First-principles data

r2SCAN+rVV10 gives BaYAuTe<sub>2</sub>Se (No. 63) a pressure coefficient of the band gap dE_g/dP of -48.4 meV/GPa, a calculated bandgap volume deformation potential α<sub>V</sub> of 2.31 eV, a calculated hydrostatic deformation potential of the lowest direct gap (dE/d ln V) of 1.50 eV and a B of 47.8 GPa.

DFT-r2SCAN predicts that Cu2S (P43212) has a pressure coefficient of the band gap dE_g/dP of 30.0 meV/GPa, a calculated bandgap volume deformation potential α<sub>V</sub> of -3.04 eV, a calculated hydrostatic deformation potential of the lowest direct gap (dE/d ln V) of -4.05 eV and a B of 102 GPa.

Experimentally, CaMgSi2O6 (C2/c) has a bulk modulus of 114 GPa (298 K, adiabatic). DFT-r2SCAN gives CaMgSi<sub>2</sub>O<sub>6</sub> (calcium magnesium metasilicate) (No. 15) a pressure coefficient of the band gap dE_g/dP of 27.3 meV/GPa, a calculated bandgap volume deformation potential α<sub>V</sub> of -2.08 eV and a B of 76.1 GPa.

DFT-r2SCAN predicts that InAl4S7 (Pmn21) has a pressure coefficient of the band gap dE_g/dP of -7.4 meV/GPa, a calculated bandgap volume deformation potential α<sub>V</sub> of 0.17 eV, a calculated hydrostatic deformation potential of the lowest direct gap (dE/d ln V) of -0.31 eV, a d(log moment)/d(log volume) of 0.21 and a B of 23.1 GPa.

DFT-r2SCAN predicts that LuBi<sub>2</sub>O<sub>4</sub>I (No. 123) has a pressure coefficient of the band gap dE_g/dP of 108 meV/GPa, a calculated bandgap volume deformation potential α<sub>V</sub> of -7.35 eV and a B of 68.3 GPa.

DFT-r2SCAN predicts that LiSGaF (LiSrGaF<sub>6</sub>) has a pressure coefficient of the band gap dE_g/dP of 66.5 meV/GPa, a calculated bandgap volume deformation potential α<sub>V</sub> of -4.19 eV, a calculated hydrostatic deformation potential of the lowest direct gap (dE/d ln V) of -4.39 eV and a B of 63.1 GPa.

DFT-r2SCAN gives Sr<sub>2</sub>SiO<sub>4</sub> (strontium orthosilicate) (No. 11) a pressure coefficient of the band gap dE_g/dP of 100 meV/GPa, a calculated bandgap volume deformation potential α<sub>V</sub> of -5.40 eV, a calculated hydrostatic deformation potential of the lowest direct gap (dE/d ln V) of -6.14 eV and a B of 53.9 GPa.

r2SCAN+rVV10 gives AgMg<sub>2</sub>GaSe<sub>4</sub> (No. 121) a pressure coefficient of the band gap dE_g/dP of 64.5 meV/GPa, a calculated bandgap volume deformation potential α<sub>V</sub> of -3.54 eV, a calculated hydrostatic deformation potential of the lowest direct gap (dE/d ln V) of -3.54 eV and a B of 54.9 GPa.

r2SCAN+rVV10 predicts that TaOI2 (C2/m) has a pressure coefficient of the band gap dE_g/dP of -14.3 meV/GPa, a calculated bandgap volume deformation potential α<sub>V</sub> of 0.37 eV, a calculated hydrostatic deformation potential of the lowest direct gap (dE/d ln V) of 0.04 eV and a B of 26.0 GPa.

r2SCAN+U predicts that SrCoRuO<sub>5</sub> (No. 15) has a pressure coefficient of the band gap dE_g/dP of -25.9 meV/GPa, a calculated bandgap volume deformation potential α<sub>V</sub> of 2.78 eV, a calculated hydrostatic deformation potential of the lowest direct gap (dE/d ln V) of -0.76 eV, a d(log moment)/d(log volume) of 0.12 and a B of 108 GPa.

r2SCAN+U predicts that Ruddlesden–Popper SrTb<sub>2</sub>Fe<sub>2</sub>O<sub>7</sub> (remark: 4f levels left out; 4f moments left out) has a pressure coefficient of the band gap dE_g/dP of -1.1 meV/GPa, a calculated bandgap volume deformation potential α<sub>V</sub> of 0.19 eV, a calculated hydrostatic deformation potential of the lowest direct gap (dE/d ln V) of 0.07 eV, a d(log moment)/d(log volume) of 0.10 and a B of 166 GPa.

r2SCAN+rVV10 predicts that SrSnSeS (No. 25) has a pressure coefficient of the band gap dE_g/dP of -72.5 meV/GPa, a calculated bandgap volume deformation potential α<sub>V</sub> of 3.17 eV, a calculated hydrostatic deformation potential of the lowest direct gap (dE/d ln V) of 3.26 eV and a B of 43.7 GPa.

r2SCAN+rVV10 predicts that AgIn<sub>3</sub>Se<sub>5</sub> (No. 1) has a pressure coefficient of the band gap dE_g/dP of 2.7 meV/GPa, a calculated bandgap volume deformation potential α<sub>V</sub> of -0.10 eV, a calculated hydrostatic deformation potential of the lowest direct gap (dE/d ln V) of -0.10 eV and a B of 35.1 GPa.

DFT-r2SCAN gives LaAg(SeO<sub>4</sub>)<sub>2</sub> (No. 164) a pressure coefficient of the band gap dE_g/dP of -37.4 meV/GPa, a calculated bandgap volume deformation potential α<sub>V</sub> of 1.89 eV, a calculated hydrostatic deformation potential of the lowest direct gap (dE/d ln V) of 1.89 eV and a B of 50.6 GPa.

DFT-r2SCAN gives CaTa<sub>2</sub>O<sub>6</sub> (calcium metatantalate) (No. 162) a pressure coefficient of the band gap dE_g/dP of 2.1 meV/GPa, a calculated bandgap volume deformation potential α<sub>V</sub> of -0.20 eV, a calculated hydrostatic deformation potential of the lowest direct gap (dE/d ln V) of -0.42 eV and a B of 98.3 GPa.

r2SCAN+rVV10 gives C<sub>13</sub>H<sub>17</sub>BCl<sub>2</sub>N<sub>2</sub> (No. 9) a pressure coefficient of the band gap dE_g/dP of -97.9 meV/GPa, a calculated bandgap volume deformation potential α<sub>V</sub> of 1.02 eV, a calculated hydrostatic deformation potential of the lowest direct gap (dE/d ln V) of 0.98 eV and a B of 10.4 GPa.

r2SCAN+U predicts that PbCo<sub>3</sub>(P<sub>2</sub>O<sub>7</sub>)<sub>2</sub> (No. 14) has a pressure coefficient of the band gap dE_g/dP of -12.6 meV/GPa, a calculated bandgap volume deformation potential α<sub>V</sub> of 1.24 eV, a calculated hydrostatic deformation potential of the lowest direct gap (dE/d ln V) of 1.15 eV, a d(log moment)/d(log volume) of 0.01 and a B of 98.0 GPa.

DFT-r2SCAN gives Mg<sub>6</sub>Sn<sub>2</sub>Ge (No. 164) a pressure coefficient of the band gap dE_g/dP of -16.8 meV/GPa, a calculated bandgap volume deformation potential α<sub>V</sub> of 0.82 eV, a calculated hydrostatic deformation potential of the lowest direct gap (dE/d ln V) of -3.73 eV and a B of 48.7 GPa.

r2SCAN+rVV10 gives C<sub>2</sub>H<sub>2</sub>ClN<sub>3</sub> (No. 29) a pressure coefficient of the band gap dE_g/dP of -173 meV/GPa, a calculated bandgap volume deformation potential α<sub>V</sub> of 2.41 eV, a calculated hydrostatic deformation potential of the lowest direct gap (dE/d ln V) of 1.01 eV and a B of 14.0 GPa.

r2SCAN+rVV10 gives K<sub>2</sub>CuNbS<sub>4</sub> (No. 70) a pressure coefficient of the band gap dE_g/dP of -8.0 meV/GPa, a calculated bandgap volume deformation potential α<sub>V</sub> of 0.18 eV, a calculated hydrostatic deformation potential of the lowest direct gap (dE/d ln V) of -0.11 eV and a B of 22.8 GPa.

In the lab, Ga2S3 (Cc) shows a bulk modulus of 49 GPa (powder, high-pressure X-ray diffraction data of Lai et al.). r2SCAN+rVV10 gives Ga2S3 (C2/m) a pressure coefficient of the band gap dE_g/dP of 9.0 meV/GPa, a calculated bandgap volume deformation potential α<sub>V</sub> of -0.25 eV, a calculated hydrostatic deformation potential of the lowest direct gap (dE/d ln V) of -0.57 eV and a B of 27.9 GPa.

DFT-r2SCAN gives Ca2Ti2SnO8 (C2/m) a pressure coefficient of the band gap dE_g/dP of 8.2 meV/GPa, a calculated bandgap volume deformation potential α<sub>V</sub> of -1.06 eV and a B of 130 GPa.

DFT-r2SCAN predicts that K3Ir(CN)6 (Pbcn) has a pressure coefficient of the band gap dE_g/dP of -22.7 meV/GPa, a calculated bandgap volume deformation potential α<sub>V</sub> of 0.41 eV, a calculated hydrostatic deformation potential of the lowest direct gap (dE/d ln V) of 0.59 eV and a B of 17.9 GPa.

r2SCAN+rVV10 gives C18H18N4NiO6 (P-1) a pressure coefficient of the band gap dE_g/dP of -166 meV/GPa, a calculated bandgap volume deformation potential α<sub>V</sub> of 3.34 eV, a calculated hydrostatic deformation potential of the lowest direct gap (dE/d ln V) of 2.97 eV and a B of 20.2 GPa.

r2SCAN+U predicts that FeScF<sub>5</sub> (No. 14) has a pressure coefficient of the band gap dE_g/dP of -5.2 meV/GPa, a calculated bandgap volume deformation potential α<sub>V</sub> of 0.18 eV, a d(log moment)/d(log volume) of 0.01 and a B of 35.2 GPa.

DFT-r2SCAN gives Ba<sub>5</sub>Dy<sub>8</sub>Zn<sub>4</sub>O<sub>21</sub> (No. 87) (remark: 4f levels left out) a pressure coefficient of the band gap dE_g/dP of 0.8 meV/GPa, a calculated bandgap volume deformation potential α<sub>V</sub> of -0.10 eV, a calculated hydrostatic deformation potential of the lowest direct gap (dE/d ln V) of -0.24 eV and a B of 134 GPa.

DFT-r2SCAN predicts that Sr<sub>4</sub>O<sub>3</sub>F<sub>2</sub> (No. 12) has a pressure coefficient of the band gap dE_g/dP of 50.1 meV/GPa, a calculated bandgap volume deformation potential α<sub>V</sub> of -3.35 eV, a calculated hydrostatic deformation potential of the lowest direct gap (dE/d ln V) of -3.38 eV and a B of 66.8 GPa.

DFT-r2SCAN gives Pr<sub>2</sub>Zr<sub>2</sub>O<sub>7</sub> (praseodymium zirconate) (No. 227) (remark: 4f levels left out) a pressure coefficient of the band gap dE_g/dP of -1.1 meV/GPa, a calculated bandgap volume deformation potential α<sub>V</sub> of 0.19 eV, a calculated hydrostatic deformation potential of the lowest direct gap (dE/d ln V) of 0.63 eV and a B of 174 GPa.

r2SCAN+rVV10 predicts that CsTmCoS<sub>3</sub> (No. 63) (remark: 4f levels left out; 4f moments left out) has a pressure coefficient of the band gap dE_g/dP of -33.7 meV/GPa, a calculated bandgap volume deformation potential α<sub>V</sub> of 1.16 eV, a calculated hydrostatic deformation potential of the lowest direct gap (dE/d ln V) of 1.16 eV, a d(log moment)/d(log volume) of 0.15 and a B of 34.3 GPa.

DFT-r2SCAN predicts that SrPtIrO<sub>6</sub> (No. 149) has a pressure coefficient of the band gap dE_g/dP of -2.8 meV/GPa, a calculated bandgap volume deformation potential α<sub>V</sub> of 0.27 eV, a calculated hydrostatic deformation potential of the lowest direct gap (dE/d ln V) of 0.02 eV, a d(log moment)/d(log volume) of 0.13 and a B of 95.0 GPa.

DFT-r2SCAN gives La<sub>2</sub>Hf<sub>2</sub>O<sub>5</sub>S<sub>2</sub> (No. 139) a pressure coefficient of the band gap dE_g/dP of -16.8 meV/GPa, a calculated bandgap volume deformation potential α<sub>V</sub> of 2.18 eV, a calculated hydrostatic deformation potential of the lowest direct gap (dE/d ln V) of 2.17 eV and a B of 130 GPa.

r2SCAN+U gives Ba<sub>3</sub>Co<sub>2</sub>RuO<sub>9</sub> (No. 8) a pressure coefficient of the band gap dE_g/dP of -29.5 meV/GPa, a calculated bandgap volume deformation potential α<sub>V</sub> of 3.36 eV, a calculated hydrostatic deformation potential of the lowest direct gap (dE/d ln V) of 2.91 eV, a d(log moment)/d(log volume) of 0.87 and a B of 114 GPa.